Calculated properties

Q: What does r²SCAN+rVV10 give for F₃Sb (Ama2)?
A: The E_f is -2.51 eV per atom.
Measurements on it find a formation enthalpy of -216.6 kcal/mol (298 K).

Q: What does DFT-r2SCAN give for Ni₂₃Ta₈ (P-4m2) (ISPIN = 1)?
A: The E_f is -0.28 eV per atom.

Q: What does DFT-r2SCAN give for Li₄₇O₂₄Tc (Pm)?
A: The V/N is 7.9 Å³ per atom.

Task: estimate the DFT-r2SCAN result for Au₃Cd₅Hg₂Pd₃ (C2/m).
Answer: mass density 12.93 g/cm^3, energy relative to competing phases 29 meV/atom, atomisation energy per atom 2.48 eV per atom and total DOS at the Fermi energy 0.31 per eV per atom

Q: What does DFT-r2SCAN give for a (10-12)-oriented surface of Al₂K₂O₉Sb₂ (P-3c1) (remark: perhaps lowered by a distortion)?
A: The specific surface energy is 0.91 J m⁻².

Task: estimate the DFT-PBEsol result for a (130)-oriented surface of CuHf₃InIr₂Sb₂ (Imm2).
Answer: specific surface energy 1.98 J m⁻²

Task: estimate the r²SCAN+rVV10 result for CdHfO₃·H₂O (Amm2).
Answer: V/N 11.0 Å³ per atom

Task: estimate the DFT-r2SCAN result for β-AgI.
Answer: V/N 35.6 Å³ per atom
Experimentally, AgI (P63mc) has a volume of 34.03 Å³/atom (diffraction).